PET-MAD-S 1.6 (machine-learned potential) predicts that Ag2CuIn in P3m1, trigonal (at 12 GPa) has a volume of 15.6 Å³ per atom.

PBEsol gives Co2Ir12Ni in I4/m, tetragonal (+0.8% biaxial strain in the (001) plane) a volume of 13.5 Å³ per atom.

r2SCAN gives MnNi5 in P-62m a volume of 11.0 Å³ per atom.

PBEsol gives Rb2SnTe4Zn in I-42m, tetragonal a volume of 33.9 Å³ per atom.

PBEsol predicts that FeSi-type RuSi in P213 (+0.8% uniaxial strain along [110]) has a volume of 12.9 Å³ per atom.

PBEsol predicts that AsHfPZr in P-6m2, hexagonal has a volume of 18.6 Å³ per atom.

HSE06 gives C3La4Se3Y2 in C2/m, monoclinic a volume of 23.1 Å³ per atom.

MACE-MPA-0 (machine-learned potential) gives B20 GeRu a volume of 14.6 Å³ per atom.

MACE-MPA-0 (machine-learned potential) predicts that HfSiO4 in Cmmm (-2.4% biaxial strain in the (010) plane) has a volume of 9.7 Å³ per atom. As measured, unstrained HfSiO4 (I41/amd) has a volume of 10.73 Å³/atom (diffraction).

rSCAN gives Pt2Si in P63/mmc a volume of 15.0 Å³ per atom. In experiments on Pt2Si (I4/mmm), the volume is 15.49 Å³/atom (diffraction).

r2SCAN predicts that Al4AuCuZr6 in I4/mmm, tetragonal has a volume of 18.9 Å³ per atom.

rVV10 predicts that C14H4S12 in P-1 (+3% uniaxial strain along [010]) has a volume of 15.4 Å³ per atom. In the lab, unstrained C14H4S12 (P-1) shows a volume of 15.67 Å³/atom (292 K, diffraction).